Computed values

NaAg3I4 (P-43m)
functional: PBE
calculated smallest valence-to-conduction band gap at the same k-point: 1.806 eV

hexagonal Y3CF5 (P-62m), at 6 GPa
functional: GLLB-SC
calculated smallest valence-to-conduction band gap at the same k-point: 2.425 eV

rhombohedral Hf4Pt3NiGe4 (R3m)
functional: SCAN
calculated smallest valence-to-conduction band gap at the same k-point: 1.501 eV

trigonal ScCu2InO4 (P-3m1), +2% biaxial strain in the (0001) plane, other dimensions held
functional: HSE06
calculated smallest valence-to-conduction band gap at the same k-point: 2.918 eV

hexagonal ordered Si0.5Ge0.5C (P-6m2), -2.25% biaxial strain in the (10-10) plane, other dimensions held
functional: GLLB-SC
calculated smallest valence-to-conduction band gap at the same k-point: 3.432 eV

GaAlAs2 (Cm), -0.8% biaxial strain in the (100) plane
functional: PBEsol
calculated smallest valence-to-conduction band gap at the same k-point: 0.965 eV

orthorhombic B3P2As (Cmc21)
functional: GFN1-xTB (tight binding)
calculated smallest valence-to-conduction band gap at the same k-point: 2.529 eV

monoclinic ordered Hf0.25Zr0.75O2 (C2/m), at 16 GPa
functional: LDA
calculated smallest valence-to-conduction band gap at the same k-point: 3.921 eV

rhombohedral ordered Sc0.5In0.5N (R-3m)
functional: r2SCANh
calculated smallest valence-to-conduction band gap at the same k-point: 3.471 eV

MoTe2, ultrathin sheet
functional: HSEsol
calculated smallest valence-to-conduction band gap at the same k-point: 1.718 eV

10H-ZnS, started as P63mc
functional: PBEsol
calculated smallest valence-to-conduction band gap at the same k-point: 2.103 eV
measured: ZnS (cubic, F-43m): band gap = 3.8 eV (single crystal)

chalcopyrite CuInSe2 (I-42d), at 1 GPa
functional: HSE06
calculated smallest valence-to-conduction band gap at the same k-point: 0.658 eV
measured: CuInSe2 (I-42d) at ambient pressure: band gap = 1.01 eV

monoclinic SnSSe (P2/m)
functional: PBE0@PBE
calculated smallest valence-to-conduction band gap at the same k-point: 2.234 eV

rhombohedral ordered ZnSn0.5Ge0.5O3 (R3)
functional: HSE06@PBE
calculated smallest valence-to-conduction band gap at the same k-point: 4.111 eV

cubic NaI (Fm-3m)
functional: GLLB-SC
calculated smallest valence-to-conduction band gap at the same k-point: 6.739 eV
measured: band gap = 5.9 eV (at an uncertain temperature)

monoclinic ZrPtS4 (P2/m), +1% uniaxial strain along [001]
functional: PBE+D3(BJ)
calculated smallest valence-to-conduction band gap at the same k-point: 0.802 eV

trigonal InGa2P3 (P3m1), -2.4% biaxial strain in the (11-20) plane
functional: GW (G₀W₀@LDA)
calculated smallest valence-to-conduction band gap at the same k-point: 1.462 eV

trigonal ordered Ga0.75Al0.25P0.875As0.125 (P3m1), +1.5% biaxial strain in the (0001) plane
functional: PBEsol
calculated smallest valence-to-conduction band gap at the same k-point: 1.008 eV

tetragonal AgBiO2 (P4mm), at 6 GPa
functional: PBE+D3(BJ)
remark: doubtful: the gap is so narrow that the bands may be crossed or inverted
calculated smallest valence-to-conduction band gap at the same k-point: 0.526 eV

tetragonal Sr2ZrSnO6 (P4/m), -1% biaxial strain in the (110) plane
functional: HSE06@PBE
calculated smallest valence-to-conduction band gap at the same k-point: 5.817 eV

trigonal ordered In0.75Al0.25N (P3m1)
functional: HSEsol
calculated smallest valence-to-conduction band gap at the same k-point: 1.231 eV

monoclinic SnC3O8 (C2)
functional: HSE06
calculated smallest valence-to-conduction band gap at the same k-point: 4.861 eV

monoclinic ordered Mg0.4Zn0.6O (Cm), +1.5% uniaxial strain along [100]
functional: PBE
calculated smallest valence-to-conduction band gap at the same k-point: 1.663 eV
measured: Mg0.4Zn0.6O (alloy, wurtzite, P63mc): optical gap = 4.35 eV (film, 298 K, direct-gap plot, excitonic edge, barrier layer, optical transmittance)

HfTiS4 (P21/m)
functional: r2SCAN
calculated smallest valence-to-conduction band gap at the same k-point: 1.029 eV